DFT results

Compound	Space group	Method	Result	experimental value
Cs₂As₃	Fmmm	HSEsol	computed direct band gap 0.94 eV; crystal density 4.19 g cm⁻³	-
RbHSO3	R3m	rev-vdW-DF2	formation energy per atom -1.47 eV/atom	-
AgRb₂F₄	Cmce	r2SCAN	maximum local magnetic moment 0.57 Bohr magnetons; μ0M 0.09 T; energy by which FM order is favored over the best competing order 1 meV per magnetic atom	-
GaTaO4	Pbcn	HSEsol	computed direct band gap 4.70 eV; computed band gap including spin-orbit coupling 4.66 eV; crystal density 8.44 g cm⁻³; E_compound − E_competing phases 19 meV/atom	GaTaO4 (P2/c): band gap 4.61 eV (powder, diffuse reflectance)